[GW (G0W0@PBE)] cubic perovskite lanthanum aluminum oxide, (001) in-plane biaxial strain of -0.75%: calculated min. direct gap = 4.866 eV; vs expt.: unstrained LaAlO3 (perovskite, R-3c): band gap 5.6 eV
[HSE06@PBE] WSSe, 2D sheet, -0.8% in-plane biaxial strain: calculated min. direct gap = 2.312 eV
[HSE06@PBE] ordered GeS1.5Se0.5, 2D sheet: calculated min. direct gap = 1.007 eV
[HSEsol] MgPb3O4 (#107), +2.25% (001) biaxial strain, out-of-plane dimension fixed: calculated min. direct gap = 3.122 eV
[PBE0@PBE] ordered Ge0.5Si2.5N4 (#166): calculated min. direct gap = 4.479 eV
[GW (G0W0@PBE)] ScYO3 (#156): calculated min. direct gap = 5.761 eV
[HSE06] Rb4Pd3Ni3S8 (#5), (001) in-plane biaxial strain of +1%: calculated min. direct gap = 2.434 eV
[revTPSS] zinc-blende Si0.5Ge0.5 (#216), at p = 4 GPa: calculated min. direct gap = 2.254 eV
[B3PW91] ordered InAs0.5P0.5 (#156), +2% (0001) biaxial strain, out-of-plane dimension fixed: calculated min. direct gap = 0.807 eV
[HSE06@PBE] SiO2 (P6322), +1.2% biaxial strain in the (10-10) plane: calculated min. direct gap = 7.239 eV; vs expt.: unstrained SiO2 (P42/mnm): optical gap 8.75 eV (single crystal, 290 K, optical absorption threshold)
[PBE] In2GaSc2Sb5 (#44), in the In2GaAl2Sb5 lattice: calculated min. direct gap = 0.621 eV
[HSE06@PBE] Zn2SSe (P3m1): calculated min. direct gap = 2.620 eV
[HSE06] Rb2Au2Hf2PN3 (#42): calculated min. direct gap = 1.189 eV
[LAK] Sc2Ge2Te5 (#164): calculated min. direct gap = 0.581 eV
[PW91] Hf2GeSiO8 (P3m1): calculated min. direct gap = 3.710 eV
[GW (G0W0@PBE)] SnPbSTe (#31): calculated min. direct gap = 0.843 eV
[PBE] LaAsSe3 (#11): calculated min. direct gap = 0.635 eV
[GW (G0W0@PBE)] GaAlN2 (P3m1), -1% uniaxial strain along [0001]: calculated min. direct gap = 4.259 eV
[r2SCAN] ordered Mg0.5Zn0.5O (#160), (0001) in-plane biaxial strain of +2%: calculated min. direct gap = 2.063 eV; vs expt.: Mg0.5Zn0.5O (alloy, P63mc): band gap 4.5 eV (film)
[HSE06@PBE] GaAl2P2As (#156): calculated min. direct gap = 2.618 eV
[PBE] InPS3 (#12), in the AgPS3 lattice: calculated min. direct gap = 1.346 eV
[PBE+D2] cadmium(II) sulfide (#225), in the MnS lattice (remark: doubtful: the gap is so narrow that the bands may be crossed or inverted): calculated min. direct gap = 2.915 eV; vs expt.: unstrained CdS (P63mc): band gap 2.42 eV (bulk)
[PBE0@PBE] In2SiF6 (#225): calculated min. direct gap = 5.401 eV
[GW (G0W0@LDA)] lonsdaleite (C) (P63/mmc), -1.5% biaxial strain in the (10-10) plane: calculated min. direct gap = 6.476 eV; vs expt.: unstrained C (diamond, Fd-3m): smallest direct gap 7.12 eV (natural diamond, onset of direct absorption, optical absorption)
[GLLB-SC] tin(II) selenide, 2D sheet, +0.75% in-plane biaxial strain: calculated min. direct gap = 1.590 eV
[LDA] Ba2BiTaO6 (#225), in the Pb2BiTaO6 lattice: calculated min. direct gap = 2.453 eV; vs expt.: Ba2BiTaO6 (R-3): band gap 3.2 eV (film, 40 nm, optical absorption)
[GW (G0W0@LDA)] ordered In0.5Sc0.5N (#156), under uniaxial strain of +2% in the [1-100] direction: calculated min. direct gap = 2.188 eV
[HSE06] TiO2 (P42/mnm), on the lattice of SnO2: calculated min. direct gap = 2.804 eV; vs expt.: unstrained TiO2 (rutile, P42/mnm): smallest direct gap 3.2 eV
[HSE06@PBE] K4CdP2 (#166): calculated min. direct gap = 1.550 eV
[PBE] elemental sulfur (#152): calculated min. direct gap = 2.466 eV
[GW (G0W0@PBEsol)] wurtzite aluminium nitride (#186), at p = 9 GPa: calculated min. direct gap = 6.019 eV; vs expt.: AlN (wurtzite, P63mc) at ambient pressure: band gap 6.23 eV
[r2SCAN] ordered Hf0.25Zr0.75O2 (#115), (100) in-plane biaxial strain of +1.5%: calculated min. direct gap = 4.630 eV